According to DD-r²SCANH with spin-orbit coupling, calcite-type BaCO3 has a theoretical bandgap of 8.30 eV.

At the r²SCAN level, CuAl3O6 (No. 148) shows a theoretical bandgap of 1.34 eV.

At the r²SCAN level, ZrMnFe (No. 63) shows a theoretical bandgap of 0.00 eV.

According to r²SCAN, SiBr (No. 164) has a theoretical bandgap of 1.33 eV.

At the r²SCAN level, Ag2HfIrO5 (No. 12) shows a theoretical bandgap of 0.00 eV.

At the r²SCAN+rVV10 level, Zr2SnSe5 (No. 8) shows a theoretical bandgap of 0.82 eV.

At the HSE level, CdTe2 (No. 205) shows a theoretical bandgap of 1.07 eV. In the lab, CdTe2 (Pa-3) shows a band gap of 1.08 eV (film, indirect gap).

At the r²SCAN level, Ti4RuGe (No. 216) shows a theoretical bandgap of 0.00 eV.